Simulation summary

With MACE-MPA-0 (machine-learned potential), we obtain for ZnOsPd6 [P4/mmm] (remark: without LO-TO splitting) a highest phonon wavenumber at q = 0 (without LO–TO splitting) of 208 cm^-1.

With PET-OMat-S (machine-learned potential), we obtain for Ti2MoAl3 [Cmmm] (remark: without LO-TO splitting) a highest phonon wavenumber at q = 0 (without LO–TO splitting) of 329 cm^-1.

Calculations on Al3Mo2Cu [P4/mmm, #123] with GGA-PBEsol (remark: without LO-TO splitting) yield a highest phonon wavenumber at q = 0 (without LO–TO splitting) of 364 cm^-1.

With PET-OMAD-S+D3(BJ) (machine-learned potential), we obtain for AsNS2Cl6 [Immm, #71] (remark: without LO-TO splitting) a highest phonon wavenumber at q = 0 (without LO–TO splitting) of 1496 cm^-1.

Calculations on Ag3AuSe2 [R32, #155] with SevenNet-l3i5 (machine-learned potential) (remark: without LO-TO splitting) yield a highest phonon wavenumber at q = 0 (without LO–TO splitting) of 217 cm^-1.

Calculations on Sc2Zr3N4 [P-3m1] with SevenNet-0 (machine-learned potential) (remark: without LO-TO splitting) yield a highest phonon wavenumber at q = 0 (without LO–TO splitting) of 605 cm^-1.

With SevenNet-0 (machine-learned potential), we obtain for EuLi4P3 [P4/mmm] (remark: without LO-TO splitting) a highest phonon wavenumber at q = 0 (without LO–TO splitting) of 422 cm^-1.

With GGA-PBEsol, we obtain for Pd6CoSi7 [P4/mmm] (remark: without LO-TO splitting) a highest phonon wavenumber at q = 0 (without LO–TO splitting) of 387 cm^-1.

Calculations on Fe2Co3Ge [P-3m1, #164] with MACE-MPA-0 (machine-learned potential) (remark: without LO-TO splitting) yield a highest phonon wavenumber at q = 0 (without LO–TO splitting) of 255 cm^-1.

Calculations on RbMgAgTe2 [I-4m2, #119] with r²SCAN (remark: without LO-TO splitting) yield a highest phonon wavenumber at q = 0 (without LO–TO splitting) of 251 cm^-1.

Calculations on Cd2HgZnTe4 [Pm] with MACE-MPA-0 (machine-learned potential) (remark: without LO-TO splitting) yield a highest phonon wavenumber at q = 0 (without LO–TO splitting) of 154 cm^-1.

With rVV10, we obtain for β-InSe [P63/mmc] (-1% uniaxial strain along [0001]) (remark: without LO-TO splitting) a highest phonon wavenumber at q = 0 (without LO–TO splitting) of 212 cm^-1. As measured, unstrained InSe (P63/mmc) has a highest zone-centre phonon of 227 cm⁻¹ (micro-Raman at room temperature).

With PET-MAD-S 1.6 (machine-learned potential), we obtain for ordered Hf0.25Ti0.75Ge [Pmmm, #47] (remark: without LO-TO splitting) a highest phonon wavenumber at q = 0 (without LO–TO splitting) of 304 cm^-1.

Calculations on Ca3LaNP2 [Immm, #71] with MACE-MPA-0+D3(BJ) (machine-learned potential) (remark: without LO-TO splitting) yield a highest phonon wavenumber at q = 0 (without LO–TO splitting) of 438 cm^-1.

With LDA, we obtain for LiLuNiSi [F-43m, #216] (remark: without LO-TO splitting) a highest phonon wavenumber at q = 0 (without LO–TO splitting) of 434 cm^-1.

Calculations on Co4PtNi3 [C2/m] with MACE-MPA-0 (machine-learned potential) (remark: without LO-TO splitting) yield a highest phonon wavenumber at q = 0 (without LO–TO splitting) of 281 cm^-1.

With HSE, we obtain for Sr3Ta2HfO9 [P-3m1, #164] (remark: without LO-TO splitting) a highest phonon wavenumber at q = 0 (without LO–TO splitting) of 791 cm^-1.

Calculations on V3NbRu2 [P4/mmm] with GGA-PBEsol (remark: without LO-TO splitting) yield a highest phonon wavenumber at q = 0 (without LO–TO splitting) of 294 cm^-1.

With GGA-PBEsol, we obtain for Zr3B2 [P4/mbm, #127] (remark: without LO-TO splitting) a highest phonon wavenumber at q = 0 (without LO–TO splitting) of 691 cm^-1.

With HSE, we obtain for Ir4Zn3Si [I4/mmm, #139] (remark: without LO-TO splitting) a highest phonon wavenumber at q = 0 (without LO–TO splitting) of 324 cm^-1.

With GGA-PBEsol, we obtain for Ba2Pt3HgSn4 [P-4m2] (remark: without LO-TO splitting) a highest phonon wavenumber at q = 0 (without LO–TO splitting) of 176 cm^-1.

Calculations on Ca3In3Si2TaO14 [P321] with MACE-MPA-0 (machine-learned potential) (remark: without LO-TO splitting) yield a highest phonon wavenumber at q = 0 (without LO–TO splitting) of 917 cm^-1.

Calculations on Be3Zn3SeTe5 [P3m1, #156] with GGA-PBEsol (remark: without LO-TO splitting) yield a highest phonon wavenumber at q = 0 (without LO–TO splitting) of 512 cm^-1.

Calculations on WMnFeGa [F-43m] with GGA-PBEsol (remark: without LO-TO splitting) yield a highest phonon wavenumber at q = 0 (without LO–TO splitting) of 310 cm^-1.